Compound; Space group; Method; ΔHf [eV atom⁻¹]; experiment
SrAl2O4; P21; r2SCAN+rVV10; -3.36; formation enthalpy = -2325 kJ/mol (298 K, Barin's thermochemical tables)